- SrNiC (C2/m): DFT (r2SCAN) largest atomic moment 0.37 μB, magnetisation 0.00 T, size of the spin polarisation at Fermi level 0.00 %, lead of parallel spins over the best other order -5 meV per magnetic atom
- LaVF7 (#2): r2SCAN+U+rVV10 (remark: the magnetic order is undecided) largest atomic moment 0.77 μB, magnetisation 0.10 T, lead of parallel spins over the best other order 0.0 meV per magnetic atom
- CuPdO2 (#141): r2SCAN+U largest atomic moment 0.60 μB, magnetisation 0.00 T, lead of parallel spins over the best other order -14 meV per magnetic atom
- NiSc2O4 (#166): r2SCAN+U (remark: the magnetic order is undecided) largest atomic moment 1.71 μB, magnetisation 0.31 T, lead of parallel spins over the best other order 0.0 meV per magnetic atom
- Co2IrBi (C2/m): r2SCAN+rVV10 (remark: the magnetic order is undecided) largest atomic moment 2.12 μB, magnetisation 0.71 T, size of the spin polarisation at Fermi level 36 %, lead of parallel spins over the best other order 0.0 meV per magnetic atom
- Cu15CoFe2Sc18O39 (#189): r2SCAN+U (remark: the magnetic order is undecided) largest atomic moment 3.79 μB, magnetisation 0.02 T
- Mo2SiO5 (#155): DFT (r2SCAN) largest atomic moment 0.34 μB, magnetisation 0.00 T, size of the spin polarisation at Fermi level 0.00 %
- NiScAlS4 (#62): r2SCAN+rVV10 largest atomic moment 1.45 μB, magnetisation 0.00 T, lead of parallel spins over the best other order -3 meV per magnetic atom
- Y3NiO6 (#148): r2SCAN+U (remark: the magnetic order is undecided) largest atomic moment 1.73 μB, magnetisation 0.09 T, lead of parallel spins over the best other order 0.0 meV per magnetic atom
- Ba2Fe6O11 (C2): hybrid DFT (HSE06) largest atomic moment 3.68 μB, magnetisation 0.00 T, lead of parallel spins over the best other order -270 meV per magnetic atom
- CrNbRuSe6 (#7): r2SCAN+rVV10 (remark: the magnetic order is undecided) largest atomic moment 2.78 μB, magnetisation 0.00 T, size of the spin polarisation at Fermi level 0.00 %, lead of parallel spins over the best other order -2 meV per magnetic atom
- Mn3Fe (#123): DFT (r2SCAN) largest atomic moment 3.78 μB, magnetisation 1.10 T, size of the spin polarisation at Fermi level 76 %, lead of parallel spins over the best other order -156 meV per magnetic atom
- BaAg2MnO6 (#2): r2SCAN+U (remark: the magnetic order is undecided) largest atomic moment 2.62 μB, magnetisation 0.24 T, lead of parallel spins over the best other order 0.0 meV per magnetic atom
- CaMnTi2O6 (#105): r2SCAN+U largest atomic moment 4.21 μB, magnetisation 0.00 T, lead of parallel spins over the best other order -5 meV per magnetic atom
- TiMnAuP (#129): r2SCAN+rVV10 (remark: the magnetic order is undecided) largest atomic moment 4.20 μB, magnetisation 0.12 T, size of the spin polarisation at Fermi level 9 %, lead of parallel spins over the best other order -2 meV per magnetic atom
- SnIr2O7 (#14): HSE06+D3 largest atomic moment 0.62 μB, magnetisation 0.00 T, lead of parallel spins over the best other order -119 meV per magnetic atom
- CuTiO2(TeO3) (P21/c): r2SCAN+rVV10 largest atomic moment 0.64 μB, magnetisation 0.00 T, lead of parallel spins over the best other order -8 meV per magnetic atom
- KMo3O8 (#15): r2SCAN+U largest atomic moment 1.65 μB, magnetisation 0.00 T, lead of parallel spins over the best other order -10 meV per magnetic atom
- ZnMn2WO6 (#146): r2SCAN+U+rVV10 largest atomic moment 4.15 μB, magnetisation 0.00 T, lead of parallel spins over the best other order -19 meV per magnetic atom
- TiSnO2 (#36): r2SCAN+U+rVV10 (remark: the magnetic order is undecided) largest atomic moment 0.26 μB, magnetisation 0.01 T, size of the spin polarisation at Fermi level 10 %, lead of parallel spins over the best other order 0.0 meV per magnetic atom
- MnSeO3 (Pnma): r2SCAN+U+rVV10 largest atomic moment 4.25 μB, magnetisation 0.00 T, lead of parallel spins over the best other order -15.9 meV per magnetic atom; vs experiment: ordered moment = 4.64 μB (for Mn, 2.6 K, neutron powder diffraction)
- FeTiAsSe2 (#11): r2SCAN+rVV10 largest atomic moment 2.86 μB, magnetisation 0.00 T, size of the spin polarisation at Fermi level 0.00 %, lead of parallel spins over the best other order -59 meV per magnetic atom
- FeIn2Si (Cmcm): DFT (r2SCAN) largest atomic moment 1.63 μB, magnetisation 0.00 T, size of the spin polarisation at Fermi level 0.00 %, lead of parallel spins over the best other order -85 meV per magnetic atom
- VPt2Sb3 (#167): r2SCAN+rVV10 largest atomic moment 2.03 μB, magnetisation 0.00 T, size of the spin polarisation at Fermi level 0.00 %, lead of parallel spins over the best other order -21 meV per magnetic atom
- BiOsO4 (#2): DFT (r2SCAN) largest atomic moment 0.98 μB, magnetisation 0.00 T
- Na2SnOsO6 (C2/m): DFT (r2SCAN) (remark: the magnetic order is undecided) largest atomic moment 0.21 μB, magnetisation 0.05 T, size of the spin polarisation at Fermi level 58 %
- GdV (Cmcm): DFT (r2SCAN) largest atomic moment 7.60 μB, magnetisation 1.92 T, size of the spin polarisation at Fermi level 14 %
- Sc3AlCrN5 (P3m1): DFT (r2SCAN) largest atomic moment 2.31 μB, magnetisation 0.00 T, lead of parallel spins over the best other order -40 meV per magnetic atom
- FeScRuO5 (#26): r2SCAN+U (remark: the magnetic order is undecided) largest atomic moment 3.84 μB, magnetisation 0.00 T, lead of parallel spins over the best other order -75 meV per magnetic atom
- CuCoO(AsO4) (#2): r2SCAN+U+rVV10 largest atomic moment 2.67 μB, size of the spin polarisation at Fermi level 100 %
- CuMn3O4 (#12): r2SCAN+U largest atomic moment 3.91 μB, magnetisation 0.00 T, lead of parallel spins over the best other order -94 meV per magnetic atom
- BiTi2O5 (Pbam): r2SCAN+U+rVV10 largest atomic moment 0.62 μB, magnetisation 0.00 T, lead of parallel spins over the best other order -44 meV per magnetic atom